BaSr2GaO4F [I4/mcm] was studied in r2SCAN meta-GGA, where its formation energy per atom equals -3.0 eV atom⁻¹. Within r2SCAN+U, NaLiFe2O4 (sodium lithium iron oxide) [I-4] is found to have a formation energy per atom of -1.8 eV atom⁻¹. Within r2SCAN meta-GGA, Nd2Cr9O10 [P-42m] is found to have a formation energy per atom of -2.0 eV atom⁻¹. L21 Ni2MnAl was studied in DFT (PBE), where its formation energy per atom equals -0.4 eV atom⁻¹. In the lab, Ni2MnAl (alloy, Pm-3m) shows a formation enthalpy of -128 kJ/mol (high-temperature direct reaction calorimetry). Within r2SCANh, BaCrS2 (barium chromium sulfide) [P4/nmm] is found to have a formation energy per atom of -1.7 eV atom⁻¹. YMnAsO [I4mm] was studied in r2SCAN+rVV10, where its formation energy per atom equals -2.1 eV atom⁻¹. NaFeO2 [I-42d] was studied in r2SCAN+U, where its formation energy per atom equals -1.8 eV atom⁻¹. When NaFeO2 (phase not stated) is measured, the formation enthalpy is -706.1 kJ/mol, or -1.8296 eV/atom (298.15 K). Within DFT (PBEsol), VMn [Pm-3m] is found to have a formation energy per atom of -0.3 eV atom⁻¹. intermetallic Mn2VAl [Fm-3m] was studied in r2SCAN meta-GGA, where its formation energy per atom equals -0.4 eV atom⁻¹. Within r2SCAN meta-GGA, intermetallic Mn7Co6Al7 [P4/mmm] is found to have a formation energy per atom of -0.3 eV atom⁻¹. Within r2SCAN meta-GGA, HfRe [Pm-3m] is found to have a formation energy per atom of -0.3 eV atom⁻¹.